Calculations on lithium cadmium fluoride (LiCdF3) (No. 221) with DFT-LDA yield a bulk elastic modulus of 83 GPa. With SevenNet-0 (machine-learned potential), we obtain for niobium titanium oxide (Nb2TiO6) (No. 164) a cell volume per atom of 10.2 Å³ per atom. Calculations on Ga5AlP5As (Cm) (at 1 GPa) with r²SCAN+rVV10 yield a directionally averaged hole effective mass (harmonic mean) of 0.254 m_0. With GLLB-SC, we obtain for SnTiPbSrO6 (No. 47) (2.5 GPa) a directionally averaged hole effective mass (harmonic mean) of 0.718 m_0. Calculations on zinc-blende AlAs (F-43m) with PET-OMat-S (machine-learned potential) yield a cell volume per atom of 23.6 Å³ per atom. As measured, AlAs (F-43m) has a volume of 22.67 Å³/atom (diffraction). Calculations on Ag2MnSn (Fm-3m) (on the lattice of Ni2MnSn) with DFT-LDA yield a magnetic moment per atom of 0.81 μB/atom. Calculations on W2MoS3Se3 (Cm) (-0.8% biaxial strain in the (001) plane) with PBE+D3(BJ) yield a cell volume per atom of 18.3 Å³ per atom.